## defect chalcopyrite CdIn2Te4, geometry optimized at the r²SCAN+rVV10 level
r²SCANh results
calculated Eg (direct): 1.82 eV
measured: smallest direct gap 1.25 eV

## trigonal Co4Nb2O9 (No. 165)
HSE06+D3 results
remark: D3 may have made this false
calculated Eg (direct): 3.42 eV

## orthorhombic Ba3Se7Th (No. 44), geometry optimized at the r²SCAN+rVV10 level
G0W0 from r²SCAN, plus r²SCAN's shift by spin-orbit coupling results
calculated Eg (direct): 2.27 eV

## B2 ClCs, geometry optimized at the r²SCAN+rVV10 level
r²SCAN0 results
calculated Eg (direct): 7.69 eV
measured: band gap 8.3 eV

## perovskite O3PrSc
r²SCAN+D4 results
remark: 4f levels left out
calculated Eg (direct): 4.90 eV
measured: band gap 4.74 eV

## tetragonal OSTh (No. 129), r²SCAN-relaxed geometry
r²SCAN0 results
calculated Eg (direct): 3.03 eV
measured: optical gap 2.22 eV (at an unstated temperature, by optical absorption, on a single crystal)

## orthorhombic Cs2MgSe8Sn3 (No. 19), geometry optimized at the r²SCAN+rVV10 level
r²SCAN0 results
calculated Eg (direct): 3.03 eV
measured: band gap 1.92 eV (orthorhombic)

## orthorhombic Cr2O4Si (No. 70)
r²SCANh results
calculated Eg (direct): 3.58 eV